At the PW91 level, Co2GeSi [Pmn21] (on the lattice of Pt2GeSi) shows a computed energy gap of 0.00 eV.

According to PBE, tetragonal intermetallic NiFeCo [I4mm, no. 107] has a computed energy gap of 0.00 eV.

In the lab, CsBr (Pm-3m) shows a band gap of 7.3 eV. At the PBE+D3(BJ) level, B2 CsBr shows a computed energy gap of 4.49 eV.

At the PBEsol level, Mn2SeSO8 [Amm2] (no spin) shows a computed energy gap of 0.00 eV.

Measurements on LaScO3 (Pnma) find a band gap of 6.0 eV (onset of optical conductivity). At the WC level, trigonal lanthanum scandium oxide LaScO3 [P-3m1, no. 164] shows a computed energy gap of 2.96 eV.

At the LDA level, orthorhombic Zn4CdSSe4 [Imm2, no. 44] shows a computed energy gap of 0.84 eV.

At the PBE0 level, trigonal indium scandium nitride In5ScN6 [P31m, no. 157] (on the lattice of In5AlN6) shows a computed energy gap of 2.52 eV.

At the LDA level, NbTa3P4 [Pm] (-1.2% uniaxial strain along [100]) shows a computed energy gap of 0.00 eV.

In the lab, unstrained PdPb2 (C16, I4/mcm) shows a band gap of 0 eV (a metal, no gap). At the PBE level, tetragonal intermetallic PdPb2 [I4/mcm, no. 140] (+1.5% uniaxial strain along [001]) shows a computed energy gap of 0.00 eV.

According to HSE06@PBE, antifluorite Na2Se (+2% uniaxial strain along [001], other dimensions held) has a computed energy gap of 2.78 eV.

According to HSEsol, monoclinic indium gallium nitride In3GaN4 [Pm, no. 6] (+3% uniaxial strain along [010], other dimensions held) has a computed energy gap of 0.90 eV.

At the LDA level, rhombohedral SnMg2SiO6 [R3, no. 146] (+3% uniaxial strain along [0001]) shows a computed energy gap of 3.45 eV.